[PBEsol] OsRuAl₄ (C2/m), shear strain of +3.6% between the [010] and [100] directions: calculated bandgap energy = 0.00 eV
[HSE06@PBE] InAl2PAs2 (Imm2): calculated bandgap energy = 1.81 eV
[PBE] HgZnSb (P4/nmm), in the unit cell of NaZnSb: calculated bandgap energy = 0.00 eV
[PBE0@PBE] W₃MoS₄Se₄ (Cm), (100)-plane biaxial strain: -1.6%: calculated bandgap energy = 2.00 eV
[PBEsol] LaPd₃B (Pm3̄m), at a pressure of 4 GPa: calculated bandgap energy = 0.00 eV
[rev-vdW-DF2] Sr₃ZrHfTiO₉ (Amm2), at a pressure of 3 GPa: calculated bandgap energy = 2.56 eV
[PBE0@PBE] Ge2N2O (Cmc21), +1% biaxial strain in the (001) plane: calculated bandgap energy = 4.90 eV
[PBEsol+D3(BJ)] Mg2GeSnO6 (Cc), +0.5% biaxial strain in the (100) plane: calculated bandgap energy = 2.08 eV
[r2SCAN+rVV10] In₂Ga₂P₃As (R3m): calculated bandgap energy = 0.60 eV
[PBEsol] ordered In₀.₅Ga₀.₅Sb (Cm), atomic ordering with Cm symmetry: calculated bandgap energy = 0.00 eV; vs expt.: In0.5Ga0.5Sb (alloy, F-43m): band gap = 0.43 eV
[PBE] ordered InP₀.₅As₀.₅ (Pmn2₁): calculated bandgap energy = 0.00 eV
[LDA] Mo5Ni (P-6m2): calculated bandgap energy = 0.00 eV
[mBJ] InVO₄ (I4₁/a), +0.75% [110] uniaxial strain: calculated bandgap energy = 2.81 eV
[LDA] ordered Sn₀.₁₂₅Si₀.₈₇₅ (Cm) (remark: doubtful: the gap is so narrow that the bands may be crossed or inverted): calculated bandgap energy = 0.07 eV
[HSE06@PBE] 2H-SiC (P63mc): calculated bandgap energy = 3.22 eV; vs expt.: band gap = 3.33 eV (2H, indirect, exciton gap)
[HSE06] cubic K₂PtI₆: calculated bandgap energy = 1.17 eV; vs expt.: K2PtI6 (P4/mnc): optical gap = 1.36 eV (powder)